{"compound": "strontium lanthanum iron oxide SrLa₃Fe₄O₁₂", "space_group": "Pm, monoclinic", "method": "r2SCAN+U", "mean net atomic charge of Sr from Bader analysis [e]": 1.62, "mean net atomic charge of La from Bader analysis [e]": 2.16, "mean net atomic charge of Fe from Bader analysis [e]": 1.91, "mean net atomic charge of O from Bader analysis [e]": -1.31}
{"compound": "CsGa(SeO₄)₂", "space_group": "C2/m, monoclinic", "method": "HSE06 hybrid DFT", "calculated min. direct gap [eV]": 5.17, "bandgap calculated with spin–orbit coupling (SOC) [eV]": 5.08}
{"compound": "thallium erbium molybdenum oxide TlErMo₂O₈", "space_group": "P3̄m1, trigonal", "method": "r2SCAN meta-GGA", "cell volume per atom [Å3/atom]": 19.2}
{"compound": "Na₃UI₂Cl₆", "space_group": "C2/m, monoclinic", "method": "r2SCAN+U", "electron DOS effective mass [mₑ]": 11, "effective density of states in the conduction band at room temperature [cm^-3]": 8.6e+20, "gap to the next-higher conduction band in the same spin channel [eV]": 0.00, "energy separation to the opposite-spin conduction band minimum [eV]": 0.51, "effective hole mass [mₑ]": 18, "hole density-of-states effective mass [mₑ]": 12}
{"compound": "Ac5NpN6", "space_group": "C2/m", "method": "r2SCAN meta-GGA", "formation energy from the elements [eV atom⁻¹]": -1.32}
{"compound": "C₄N₄Te", "space_group": "P2₁2₁2₁, orthorhombic", "method": "r2SCAN+rVV10", "cell volume per atom [Å3/atom]": 15.8, "observed": "volume 16.72 Å³/atom (173 K, diffraction)"}
{"compound": "Zn3Fe9(PO4)8", "space_group": "P-1", "method": "r2SCAN+U", "ΔE to next VB (same spin) [eV]": 0.00, "energy spacing ΔE between the α- and β-spin valence-band tops [eV]": 0.01}
{"compound": "C₇H₇ClCoN₂O₄", "space_group": "C2/c, monoclinic", "method": "r2SCAN+rVV10", "in-plane hole effective mass [mₑ]": 13, "hole density-of-states effective mass [mₑ]": 9.7, "NV (300 K) [cm^-3]": 7.6e+20, "ΔE to next VB (same spin) [eV]": 0.00, "energy spacing ΔE between the α- and β-spin valence-band tops [eV]": 0.45}